First-principles data

formula, space group, case, method, remark, result, experiment
6H-Ba4Ta2O9, P6_3/m, [1-100] axis strained uniaxially by -1.2%, r2SCAN, -, a 6.048 Å; unit-cell parameter c 16.60 Å; ρ 6.613 g/cc; mean nearest-neighbour distance 2.149 Å; shortest center-to-vertex distance in the Ta coordination polyhedron 1.889 Å; maximum first-shell bond length around tantalum 1.891 Å, "unstrained Ba4Ta2O9 (P63/m): a = 6.189, c = 16.128 Å (diffraction)"
Li2HfF6, P-31m, at 3 GPa, LDA, -, average high-frequency dielectric constant 2.361; directionally averaged long-wavelength refractive index 1.537; double refraction (n_e − n_o) 0.006, -
ramsdellite TiO2, Pnma, [010] axis strained uniaxially by +1.5%, GFN1-xTB (tight binding), doubtful, conduction-band effective mass 3.63 m_0, "unstrained TiO2 (anatase, I41/amd): electron mass = 1 m_e (smallest effective mass, slightly oxygen-deficient)"
Co3Pt4Cu5, P3m1, [11-20] axis strained uniaxially by +1.5%, HSE06, -, density of electronic states g(E) within roughly 0.4 eV on either side of the Fermi level 0.339 states/eV per atom; DOS spin polarization near E_F -6.73 %; maximum site-projected spin moment 2.348 μB, -
PtNiCu2Al6, P3m1, -, PET-OMat-S (machine-learned potential), -, lowest zone-center optical phonon frequency (negative if imaginary) 76.32 cm⁻¹, -
TiFe4Zn, F-43m, (110) plane strained biaxially by +0.8%, PBEsol, doubtful, volume per atom 12.0 Å³/atom, -
Zr2OF5, Imm2, in the Ti2OF5 lattice, PBEsol, -, density of electronic states g(E) within roughly 0.2 eV on either side of the Fermi level 0.641 states/eV per atom, -
CdO, Fm-3m, (001) plane strained biaxially by +2%, vdW-DF3-opt2, -, "density of electronic states g(E) within roughly 0.2 eV on either side of the Fermi level 0.193 states/eV per atom; ⟨v_F⟩ 2.312 10⁵ m/s; strain-induced change in total energy 5.848 meV per atom; average in-plane normal stress (+ tensile, − compressive) 3.450 GPa", -
CrPt2Al4, R-3m, -, r2SCAN, -, magnetization M 0.00 μ_B/atom, -
MgScPt4Ge2, Amm2, -, r2SCAN, -, volume per atom 16.4 Å³/atom, -
Co5Pd, P-3m1, -, PBEsol, -, volume per atom 11.2 Å³/atom, -
Nb5TaC3N3, P3m1, -, PBEsol, -, calculated bandgap 0.00 eV, -